formula, space group, method, remark, result, measured
CrCl₂ (chromium(II) chloride), Pnnm, BEEF-vdW, -, V/N 25.6 Å^3/atom, volume = 22.88 Å³/atom (diffraction)
2H-MoSe2, P63/mmc, r²SCAN+D3, -, bulk modulus B 52 GPa, "bulk modulus = 45.7 GPa (2H, high-pressure X-ray diffraction)"
orthorhombic cesium lead bromide, Pnma, GGA-PBEsol, -, clamped-ion dielectric permittivity ε(∞) 4.58, -
rock-salt BaS, Fm-3m, r²SCAN+D4, -, elastic tensor component C33 102 GPa; elastic tensor component C44 19.0 GPa; elastic tensor component C66 19.0 GPa, -
CrBr₃ (chromium tribromide), R-3, rVV10, without LO-TO splitting, highest-frequency Γ mode without LO–TO splitting 283 1/cm, "highest zone-centre phonon = 278 cm⁻¹ (rhombohedral BiI3 type, single crystal, Raman spectroscopy)"
infinite-layer LaNiO₂, -, revPBE+D3, -, spin moment of nickel 0.68 μ_B, -
wurtzite indium nitride, P6₃mc, HSEsol, -, TD 400 K, "Debye temperature = 660 K (wurtzite, calorimetric, calorimetry)"
CsGeB₃O₇, Pna2₁, GGA-PBEsol, -, calculated lowest direct bandgap 4.73 eV, band gap = 5.76 eV